## TiNaO2 (#160)
DFT (r2SCAN) results
unit-cell parameter a: 2.954 Å
length of lattice vector c: 16.80 Å

## VPt3 (Pm-3m)
DFT (PBEsol) results
unit-cell parameter a: 3.868 Å
density: 18.25 g/cm³
average nearest-neighbor distance ⟨d_NN⟩: 2.735 Å
min. internuclear distance: 2.735 Å
measured: a = 3.879 Å (diffraction)

## SrPbHf2O6 (I-42m), Sc substituting for Hf, 1 in 8
DFT (PBEsol) results
unit-cell parameter a: 5.721 Å
length of lattice vector c: 8.276 Å
average distance from the dopant site to its 6 nearest neighbors: 2.090 Å
relative change in mean atomic volume: -0.550 %

## AlGa3As4 (#23), zinc at the aluminum position, under +0.5% of biaxial strain in the (100) plane, 1 in 4
DFT (PBEsol) results
unit-cell parameter a: 5.638 Å
b: 5.717 Å
length of lattice vector c: 11.44 Å
average distance from the dopant site to its 4 nearest neighbors: 2.433 Å
relative change in mean atomic volume: -0.490 %

## MoSTe (#160)
PBE+D3(BJ) results
unit-cell parameter a: 3.320 Å
length of lattice vector c: 18.90 Å
density: 7.059 g/cm³
average nearest-neighbor distance ⟨d_NN⟩: 2.513 Å
average layer spacing d_avg: 6.299 Å

## GeSb2Se2Te2 (#166)
DFT (r2SCAN) results
unit-cell parameter a: 4.153 Å
length of lattice vector c: 38.35 Å
density: 6.341 g/cm³
average nearest-neighbor distance ⟨d_NN⟩: 2.906 Å
min. internuclear distance: 2.813 Å

## HfTaTe4 (P2/m)
rev-vdW-DF2 results
unit-cell parameter a: 6.583 Å
b: 3.793 Å
length of lattice vector c: 6.741 Å
lattice parameter β (conventional cell): 90.03 degrees

## AlGaO3 (#155), fluorine at the oxygen position (site 1 of 2), 4.17% F
DFT (PBEsol) results
unit-cell parameter a: 4.931 Å
length of lattice vector c: 13.30 Å
average distance from the dopant site to its 4 nearest neighbors: 2.091 Å
relative change in mean atomic volume: 2.210 %

## BiSb3Se2Te4, titanium at the antimony position (site 2 of 3) in a sheet, 1 in 6
DFT (PBEsol) results
unit-cell parameter a: 4.195 Å
b: 7.243 Å
out-of-plane distance between the outermost atoms: 7.031 Å
average distance from the dopant site to its 6 nearest neighbors: 2.721 Å
per-atom area change ΔA/A_0: 0.186 %

## PtSSe, phosphorus at the sulfur position in a sheet, 1 in 12
DFT (PBEsol) results
unit-cell parameter a: 3.622 Å
out-of-plane distance between the outermost atoms: 2.571 Å
average distance from the dopant site to its 3 nearest neighbors: 2.342 Å
per-atom area change ΔA/A_0: 0.450 %

## Cd4SeTe3 (#6), gallium at the cadmium position (site 2 of 4), 1 in 16
DFT (r2SCAN) results
unit-cell parameter a: 7.436 Å
b: 4.577 Å
length of lattice vector c: 7.880 Å
average distance from the dopant site to its 4 nearest neighbors: 2.704 Å
relative change in mean atomic volume: -0.168 %

## InGaNAs (R3m)
DFT (PBE) results
unit-cell parameter a: 3.716 Å
length of lattice vector c: 19.85 Å

## MoNbN2 (#187)
DFT (r2SCAN) results
unit-cell parameter a: 2.940 Å
length of lattice vector c: 5.529 Å

## Al5Zn2 (#12), mercury at the zinc position, 1 in 10
DFT (PBE) results
unit-cell parameter a: 9.668 Å
b: 2.866 Å
length of lattice vector c: 8.398 Å
average distance from the dopant site to its 12 nearest neighbors: 2.930 Å
relative change in mean atomic volume: 1.510 %

## PbTa3 (#223), niobium at the tantalum position, 4.17% Nb
DFT (PBEsol) results
unit-cell parameter a: 5.309 Å
average distance from the dopant site to its 14 nearest neighbors: 3.088 Å
relative change in mean atomic volume: -0.021 %

## Ga3InP4 (#160)
DFT (PBEsol) results
unit-cell parameter a: 3.920 Å
length of lattice vector c: 38.53 Å

## ZrTa2C3 (P-3m1), N substituting for C (site 2 of 4), 1 in 18
DFT (r2SCAN) results
unit-cell parameter a: 3.209 Å
length of lattice vector c: 15.74 Å
average distance from the dopant site to its 6 nearest neighbors: 2.316 Å
relative change in mean atomic volume: -0.259 %

## RbSO2F (#11)
DFT (r2SCAN) results
unit-cell parameter a: 4.768 Å
b: 5.893 Å
length of lattice vector c: 7.033 Å
lattice parameter β (conventional cell): 106.2 degrees
measured: a = 7.175, b = 5.859, c = 4.842 Å (on the paper's own axes)

## AlIn5As6 (#8)
DFT (PBEsol) results
unit-cell parameter a: 14.10 Å
b: 4.254 Å
length of lattice vector c: 12.03 Å

## ReSb4 (#2)
DFT (PBEsol) results
unit-cell parameter a: 6.340 Å
b: 7.052 Å
length of lattice vector c: 7.099 Å
density: 8.590 g/cm³
average nearest-neighbor distance ⟨d_NN⟩: 2.647 Å
average nearest-neighbor distance around Re (CN = 6): 2.662 Å

## Nb2CSn MAX phase
DFT (PBEsol) results
unit-cell parameter a: 3.228 Å
length of lattice vector c: 13.76 Å
measured: a = 3.2, c = 13.8 Å

## ScRuB (P31m)
DFT (PBEsol) results
unit-cell parameter a: 6.409 Å
length of lattice vector c: 3.175 Å

## Ga4TeSe2S (P3m1)
PBE+D3(BJ) results
unit-cell parameter a: 3.809 Å
length of lattice vector c: 15.96 Å

## 6H-ZnS (#186)
DFT (PBE) results
unit-cell parameter a: 3.848 Å
length of lattice vector c: 18.88 Å
density: 4.011 g/cm³
average nearest-neighbor distance ⟨d_NN⟩: 2.357 Å
min. internuclear distance: 2.356 Å
measured: a = 3.82, c = 18.72 Å (6H), density 4.099 g/cm³ (6H)